LaIrRhPt3 (space group Imma, orthorhombic) by r²SCAN+rVV10 => volume per atom 18 A^3/atom
Y2RuZnC (space group P4/mmm, tetragonal), -1% (100) biaxial strain by DFT (PBEsol) => density of states N(E) averaged over approximately EF ± 0.2 eV 0.316 states/eV per atom, strain energy Es 4.241 meV atom⁻¹, average in-plane normal stress (+ tensile, − compressive) -3.744 GPa
MoPd3 (space group P63/mmc, hexagonal) by EAM (force field) => compression modulus 152 GPa
Co2B (space group I4/mcm, tetragonal), -1% axial strain in the [110] direction by HSE12s (remark: doubtful: the cell isn't fully relaxed) => magnetic moment 1.3 μ_B/atom; vs lab value: unstrained Co2B (I4/mcm): saturation moment per atom 0.5222 μB (single crystal, easy-axis spontaneous magnetization from Arrott-Belov plots)
Ti4MnAu3 (space group P4/mmm, tetragonal) by r2SCAN meta-GGA => magnetic moment 0.2 μ_B/atom
Hf2CoCu3Al2 (space group P3m1), -1.6% uniaxial strain along [11-20] by DFT (PBEsol) => volume per atom 14 A^3/atom
rhombohedral La2MnNiO6 (space group R-3, rhombohedral) by MS-B86bl (remark: doubtful: it includes the strain energy of another functional's geometry) => heat of formation -2.5 eV atom⁻¹
Nb7W (space group I4/mmm, tetragonal) by PET-OMat-S (machine-learned potential) => elastic modulus C44 1.48 GPa, VRH Poisson's ratio 0.473, isotropic aggregate VP 4.510 km s⁻¹, vt (polycrystal) 1.017 km s⁻¹, Debye temperature from elastic wave velocities 132.1 K
Cu4Rh2NiAl7 (space group C2/m) by HISS => theoretical band gap 0.0 eV
C3H9IPb (space group P21/m) by PBEsol+D3 (remark: doubtful) => directional harmonic mean hole mass ⟨1/mh*⟩⁻¹ 3.599 m_e
Zr3Ir2PdGaAl2 (space group Amm2) by PET-MAD-S 1.6 (machine-learned potential) => GH 55.40 GPa, VRH-averaged elastic modulus E 147.9 GPa, VRH Poisson's ratio 0.335, isotropic aggregate VP 4.849 km s⁻¹, vt (polycrystal) 2.418 km s⁻¹, Debye temperature from elastic wave velocities 312.3 K
Zn4O3S (space group I-42m, tetragonal), +0.8% axial strain in the [110] direction by DFT (PBEsol) => volume per atom 13 A^3/atom
HfN (space group P63/mmc, hexagonal) by HSE06 hybrid DFT (remark: doubtful) => Fermi velocity averaged over the Fermi surface 8.090 10⁵ m/s
rutile SnO2 by DFT (PBEsol) => heat of formation -1.8 eV atom⁻¹; vs lab value: formation enthalpy -138.8 kcal/mol (rutile)
LiBi2NbO6 (space group R3, rhombohedral) by MACE-MPA-0 (machine-learned potential) => min. optical phonon freq. at Γ (imag. as negative) 74.65 1/cm
Na2TaBiO6 (space group R3) by DFT-LDA => effective mass of electrons 0.55 m_e